We ran PBE on Si2N2O [Cmc21] (+2.4% biaxial strain in the (010) plane, other dimensions held) and found that its harmonic average of the effective mass of holes over crystal directions is 1.916 mₑ, its strain energy is 13.15 meV/atom and its average of the two in-plane principal stresses (tension taken as positive) is 7.209 GPa.
We ran PBE on Sr2HfTiO6 [Pmm2, No. 25] (-1% [010] uniaxial strain) (remark: doubtful) and found that its harmonic average of the effective mass of holes over crystal directions is 1.292 mₑ.
When LiHNb2O6 [R3] is calculated with WC, the harmonic average of the effective mass of holes over crystal directions is 1.671 mₑ.
Experimentally, BaNi2V2O8 (R-3) has an ordered moment of 1.55 μB (for Ni, at 8 K, by neutron diffraction, on a powder). We ran PBEsol on BaNi2V2O8 [R-3] and found that its harmonic average of the effective mass of holes over crystal directions is 3.675 mₑ and its largest local magnetic moment (spin contribution) is 1.336 μ_B.
When PbSi6C7 [R3m, No. 160] is calculated with r2SCAN+rVV10, the harmonic average of the effective mass of holes over crystal directions is 0.627 mₑ.
We ran r2SCAN+rVV10 on Ca2SnPbO6 [Fm-3m, No. 225] and found that its harmonic average of the effective mass of holes over crystal directions is 1.079 mₑ.
We ran PBE+D3(BJ)-ATM on LuOBiS2 [P4/nmm, No. 129] (in the LaOBiS2 lattice) and found that its harmonic average of the effective mass of holes over crystal directions is 0.283 mₑ.
We ran r2SCAN+D3(BJ) on Hf2ZrS3Se3 [P3m1, No. 156] ((0001) in-plane biaxial strain of -0.75%) and found that its harmonic average of the effective mass of holes over crystal directions is 0.273 mₑ, its strain energy is 1.365 meV/atom and its average of the two in-plane principal stresses (tension taken as positive) is -1.195 GPa.